{"compound": "monoclinic Pb₂Cd₂BeSe₅", "space_group": "Cm, No. 8", "method": "MACE-MPA-0 (machine-learned potential)", "lowest optical phonon at the zone centre (negative if imaginary) [cm⁻¹]": 23.49}
{"compound": "trigonal Zr₆Ge₂N", "space_group": "P3̄1m, No. 162", "system": "+1% biaxial strain in the (11-20) plane", "method": "r2SCAN+SOC", "theoretical band gap [eV]": 0.0}
{"compound": "rhombohedral KBi₂NbO₆", "space_group": "R3, No. 146", "method": "PBEsol", "theoretical band gap [eV]": 3.0}
{"compound": "tetragonal NiBi₂O₆", "space_group": "P4₂/mnm, No. 136", "system": "spins alternating (001) planes", "method": "r²SCAN", "volume [Å³/atom]": 13}
{"compound": "rutile hafnium oxide", "space_group": "P4₂/mnm, No. 136", "method": "HSEsol", "theoretical smallest direct gap [eV]": 5.497, "experiment": "HfO2 (phase not stated): smallest direct gap 5.9 eV"}
{"compound": "monoclinic MnAg₂", "space_group": "C2/m, No. 12", "system": "+1.5% biaxial strain in the (010) plane", "method": "PBEsol", "net moment [μB/atom]": 0.0}
{"compound": "tetragonal BeAg₂SnSe₄", "space_group": "I4̄, No. 82", "method": "r²SCAN", "energy of formation [eV/atom]": -0.5}
{"compound": "tetragonal FeHf₂Ga₂", "space_group": "P4/mbm, No. 127", "method": "PET-OMat-S (machine-learned potential)", "volume [Å³/atom]": 17}
{"compound": "TeF6", "space_group": "Im-3m", "system": "at 6 GPa", "method": "HSE06+D3", "remark": "doubtful", "hole mass (harmonic mean over directions) [m_e]": 4.544}
{"compound": "HfZrFe4", "space_group": "P-3m1", "method": "r²SCAN", "lattice constant a [Å]": 5.010, "lattice constant c [Å]": 8.154, "density [g/cm³]": 9.238, "mean distance to the nearest neighbour [Å]": 2.633}
{"compound": "In2Hf2O7", "space_group": "C2/m", "system": "on the lattice of Ga2Hf2O7", "method": "HSE06", "mean electron mass [m_e]": 0.44}
{"compound": "NaCl-type gallium nitride", "system": "-0.75% biaxial strain in the (110) plane", "method": "N12", "volume [Å³/atom]": 9, "experiment": "unstrained GaN (P63mc): volume 11.52 Å³/atom (diffraction)"}
{"compound": "orthorhombic Ru₃Rh₄Co", "space_group": "Amm2, No. 38", "method": "PBEsol", "density of states within about 0.2 eV of the Fermi level [states/eV per atom]": 1.254, "largest spin moment on one atom [μB]": 0.000}
{"compound": "tetragonal PbHgSi₂P₄", "space_group": "I4̄, No. 82", "method": "PET-OMat-S (machine-learned potential)", "remark": "doubtful: it relaxed to a cell whose proportions differ from the given one's by over 8%", "energy of formation [eV/atom]": 0.0}
{"compound": "trigonal Nb₂TiTaC₄", "space_group": "P3m1, No. 156", "method": "MACE-MPA-0 (machine-learned potential)", "remark": "without LO-TO splitting", "top optical phonon [cm-1]": 589}
{"compound": "trigonal Na₂SrSe₂", "space_group": "P3̄m1, No. 164", "system": "-1% biaxial strain in the (11-20) plane", "method": "r2SCAN0", "theoretical band gap [eV]": 4.4}
{"compound": "orthorhombic ZrSnO₄", "space_group": "Pmmm, No. 47", "method": "AM05", "remark": "doubtful: it includes the strain energy of another functional's geometry", "energy relative to the I41md order [meV/atom]": -36.06}
{"compound": "TlPtBiO6", "space_group": "P312", "method": "LAK", "density of states within about 0.2 eV of the Fermi level [states/eV per atom]": 0.129}
{"compound": "tetragonal Li₈Si", "space_group": "I4/mmm, No. 139", "method": "PET-OMAD-S (machine-learned potential)", "energy of formation [eV/atom]": -0.1}
{"compound": "triclinic C₁₀H₁₈Br₂N₄S₂Sn", "space_group": "P1̄, No. 2", "method": "r2SCAN+D3(BJ)", "longest distance from Br to its first shell of neighbours [Å]": 2.358}
{"compound": "monoclinic FePS₄", "space_group": "C2/m, No. 12", "system": "on the lattice of FePSe4", "method": "r2SCAN-L", "largest spin moment on one atom [μB]": 1.126}
{"compound": "rock-salt gallium telluride", "space_group": "Fm3̄m, No. 225", "system": "+0.75% uniaxial strain along [001]", "method": "HSE06", "density of states within about 0.2 eV of the Fermi level [states/eV per atom]": 0.387, "mean Fermi velocity [10⁵ m/s]": 11.57, "energy relative to the unstrained cell [meV/atom]": -0.236, "uniaxial stress, positive in tension [GPa]": -0.354}
{"compound": "tetragonal BaCuGa₃", "space_group": "I4mm, No. 107", "system": "+2.4% biaxial strain in the (001) plane", "method": "HSE06", "density of states within about 0.2 eV of the Fermi level [states/eV per atom]": 0.342}
{"compound": "orthorhombic Ti₆W₅Rh", "space_group": "Immm, No. 71", "method": "MS0", "remark": "doubtful: it includes the strain energy of another functional's geometry", "energy of formation [eV/atom]": -0.1}